Calculated properties

Crystal & Space group & System & Theory & Remark & ΔE$_f$ [eV atom⁻¹] & experiment \\
\hline
hexagonal GaNi$_3$Te$_2$ & P6$_3$/mmc & ultrathin sheet, 1-layer & r2SCAN+D3(BJ) & - & -0.23 & - \\
monoclinic ordered ZrPtS$_{1.5}$Se$_{2.5}$ & Pm & - & MS0 & doubtful: it includes the strain energy of another functional's geometry & -0.92 & - \\
YZnGa3 & I4mm & - & LDA & doubtful: it includes the strain energy of another functional's geometry & -0.44 & - \\
tetragonal AgAuPdSc & I-4m2 & - & r²SCAN & - & -0.63 & - \\
RbSrCl3 & Pnma & - & HSE & - & -2.45 & - \\
rhombohedral Ir$_3$VY$_2$ & R-3m & - & PET-OMAD-S (machine-learned potential) & - & -0.77 & - \\
rhombohedral MgNiO$_3$ & R-3 & - & rVV10 & doubtful: it includes the strain energy of another functional's geometry & -1.70 & - \\
orthorhombic GaHf$_4$Sb$_2$Zr$_2$ & Amm2 & - & optB86b-vdW & doubtful: it includes the strain energy of another functional's geometry & -0.58 & - \\
A15 niobium-three-tin & - & - & r²SCAN & - & -0.22 & NbSn0.3333 (alloy, Pm-3n): formation enthalpy -21.59 kJ/mol (298 K, Knudsen effusion mass spectrometry at high temperature) \\
orthorhombic PtRh$_4$V$_3$ & Amm2 & - & BEEF-vdW & doubtful: it includes the strain energy of another functional's geometry & -0.36 & - \\
triclinic Ir$_2$MnNi$_6$ & P-1 & - & HSE & not the ground state; doubtful: it includes the strain energy of another functional's geometry & -0.12 & - \\
monoclinic ordered In$_{0.5}$Al$_{0.5}$Se & C2/m & - & r²SCAN & - & -0.78 & - \\
tetragonal ordered Mg$_{0.25}$Zn$_{0.25}$Cd$_{0.25}$Hg$_{0.25}$Te & I-4 & - & HSE & - & -0.62 & - \\
monoclinic CaO$_8$V$_3$ & C2/m & - & HSE & doubtful: it includes the strain energy of another functional's geometry & -2.65 & - \\
BeHg3Te4 & P-43m & - & WC & doubtful: it includes the strain energy of another functional's geometry & -0.18 & - \\
In3Ga4P7 & R3m & - & r²SCAN & - & -0.42 & - \\